Computed values

With HSE06@PBE, we obtain for Cs3KAg2Bi2 (space group Pm) a calculated min. direct gap of 1.225 eV. In the lab, Rh2S3 (Pbcn) at ambient pressure shows a band gap of 0.8 eV (300 K, thermal activation). With HSE06@PBE, we obtain for Rh2S3 (space group R-3c) (at p = 3 GPa) a calculated min. direct gap of 1.328 eV. With DFT (r2SCAN), we obtain for Pb2HfTiO6 (space group Pmm2) (+1.2% biaxial strain in the (100) plane) a calculated min. direct gap of 2.758 eV. Measurements on GaP0.5As0.5 (alloy, F-43m) find a smallest direct gap of 2.04 eV (polycrystal, 1e+17 carriers per cm³, 300 K, electroreflectance). With DFT (PBEsol), we obtain for ordered GaP0.5As0.5 (space group Pmn21) a calculated min. direct gap of 1.029 eV. Calculations on an atomically thin sheet of HfS2 (uniaxial Δa/a_0 = -1%, with a the shortest lattice vector) with GLLB-SC yield a calculated min. direct gap of 3.205 eV. With HSE06@PBE, we obtain for NaLiAl2O4 (space group Pc) a calculated min. direct gap of 6.051 eV. Measurements on unstrained GaAs (zincblende, F-43m) find a band gap of 1.43 eV. With GW (G0W0 from PBE), we obtain for cubic GaAs ((110) in-plane biaxial strain of +1%) a calculated min. direct gap of 1.141 eV. With DFT (r2SCAN), we obtain for Si2GeP4 (space group P21/m) (remark: doubtful: the gap is so narrow that the bands may be crossed or inverted) a calculated min. direct gap of 0.088 eV. With r2SCAN+D3(BJ), we obtain for BiTeF (space group P63mc) a calculated min. direct gap of 1.676 eV. With GW (G0W0 from PBEsol), we obtain for SnOS (space group P-4m2) a calculated min. direct gap of 1.393 eV. Calculations on cubic BiRb3 (uniaxial [111] strain of -0.75%) with DFT (PBE) (remark: doubtful: the gap is so narrow that the bands may be crossed or inverted) yield a calculated min. direct gap of 0.216 eV. Calculations on Ga3PAs2 (space group P3m1) ((0001) in-plane biaxial strain of -0.75%) with GW (G0W0 from PBEsol) yield a calculated min. direct gap of 1.289 eV.